VZrS₂Se₂ (P3̄m1), P = 3 GPa | rev-vdW-DF2 | V/N 19.7 Å³/atom
NaLiVF₆ (P312) | r2SCAN | V/N 11.1 Å³/atom
K₅CuAs₂ (R3̄m) | PET-OMat-S (machine-learned potential) | V/N 31.9 Å³/atom; vs expt.: K5CuAs2 (P63/mmc): volume = 29.38 Å³/atom (diffraction)
Mg₂InSbO₆ (R3), uniaxial strain ε = -1% along [0001] | r2SCAN | V/N 11.1 Å³/atom
PtSi₄ (Ccce), P = 5 GPa | r2SCAN | V/N 14.8 Å³/atom
Al₃In₃P₂N₃Sb (Pmm2) | OFR2 | V/N 18.2 Å³/atom
ordered Ge₀.₅Si₀.₅O₂ (P4̄2₁m), biaxially strained by -1.6% in the (100) plane | PBEsol | V/N 8.5 Å³/atom
AgAu₅In₄Sb₄ (P1̄), biaxially strained by +1.5% in the (100) plane | PBEsol | V/N 23.7 Å³/atom
Na3ClBr2 (P-3m1) | SevenNet-l3i5 (machine-learned potential) | V/N 26.0 Å³/atom
chalcopyrite copper gallium disulfide (I4̄2d) | PBEsol | V/N 18.6 Å³/atom; vs expt.: volume = 18.72 Å³/atom (diffraction)
SrHOCl (C2/m) | SevenNet-l3i5 (machine-learned potential) | V/N 19.6 Å³/atom
NpCuNO (P4/nmm) | MACE-MPA-0 (machine-learned potential) | V/N 12.2 Å³/atom
Hf₂PdNi₃Al₂ (P3m1) | r2SCAN | V/N 14.8 Å³/atom
Si₄CSn₃ (Cm) | PBEsol | V/N 21.4 Å³/atom
Co3Ru (P-6m2) | PBEsol | V/N 11.2 Å³/atom
InAl4BN6 (Cm) | PET-MAD-S 1.6 (machine-learned potential) | V/N 10.5 Å³/atom
Hf₅CrN₆ (C2/m) | r2SCAN (remark: not the ground state) | V/N 11.2 Å³/atom
Sr2NiWO6 (I4/m) | r2SCAN | V/N 12.3 Å³/atom; vs expt.: volume = 12.22 Å³/atom (diffraction)
ordered CdSe₀.₅Te₀.₅ (P4/nmm) | rev-vdW-DF2 | V/N 25.7 Å³/atom
Cu4ZnCdSn2S8 (C2), -1% biaxial strain in the (001) plane | HSE06 | V/N 20.6 Å³/atom
SbGa₃Se₄Te₂ (Cm), uniaxial strain ε = +1.6% along [100] | PBEsol | V/N 28.5 Å³/atom
Cu3AsSe4 (P-43m), -1% uniaxial strain along [001] | PET-OMat-S (machine-learned potential) | V/N 22.1 Å³/atom
C₂N₂O₆S₂ (C2/c), P = 3 GPa | rVV10 | V/N 11.5 Å³/atom
MnVSe3 (P21/m), +2.25% biaxial strain in the (001) plane | rVV10 | V/N 20.8 Å³/atom